First-principles data

- Tm3S4 (Cmmm, #65): r2SCAN mass density 6.65 g/cc, E_compound − E_competing phases 2 meV per atom, D(E_F) 0.21 per eV per atom
- Y2GaTe (P63/mmc): PBEsol ΔH_f -0.90 eV/atom
- BiBa4S2 (Cmcm, #63): r²SCAN+rVV10 (remark: the magnetic order is undecided) largest local moment 0.09 μ_B, magnetization 0.04 T, absolute spin polarisation at the Fermi level 57 %
- Cu8HfMg3(10-11) surface (P3m1, #156): r2SCAN surface energy 1.57 J/m^2
- Pd3LiSi2(101) surface (P2_1/m, #11): r2SCAN work function Φ 4.27 eV
- minrecordite CaZnC2O6: HSE06 ΔH_f -1.93 eV/atom
- AlGaAu2Se4 (I-4, #82): r²SCAN+rVV10 net magnetization 0.00 Bohr magnetons per atom
- Cd2TeSe (P-4m2), (112) surface: the study of adsorption in HSE06 (starting from r²SCAN+rVV10's structures) E_ad of O using HSE06 2.43 eV, E_ad of S using HSE06 0.88 eV, HSE06 adsorption energy of O relative to that of S 1.55 eV
- Co4Ni3 (P63/m), double counting: fixed, kelvin: 600: r²SCAN+DMFT at 600 K with a fixed double counting, paramagnetic PM-state E_gap (DMFT) 0.0 eV
- Hf3N(01-12) surface (R-3c, #167): r2SCAN work function Φ 3.83 eV
- Sn2Ni2Ce (P4/nmm, #129): r2SCAN mass density 8.27 g/cc, E_compound − E_competing phases 5 meV per atom, cohesive energy E_c 4.50 eV/atom, D(E_F) 0.65 per eV per atom
- RuBi24Sb7S48 (P1, #1): r²SCAN+rVV10 mass density 5.98 g/cc, E_compound − E_competing phases 62 meV per atom, cohesive energy E_c 3.31 eV/atom
- Ga2Ca2O2Se3 (P-3m1, #164): r2SCAN mass density 4.22 g/cc, E_compound − E_competing phases 54 meV per atom, cohesive energy E_c 4.44 eV/atom
- Cu3Pt (C2/m, #12): r2SCAN ΔH_f -0.12 eV/atom [expt.: Cu3Pt (Pm-3m): formation enthalpy = -43.19 kJ/mol (powder, direct synthesis calorimetry)]
- GaMg3Sr (P2_1/m, #11): r2SCAN B_0 35 GPa
- Sn2Ca6O (Fm-3m, #225): r2SCAN mass density 3.45 g/cc, E_compound − E_competing phases 30 meV per atom, cohesive energy E_c 3.66 eV/atom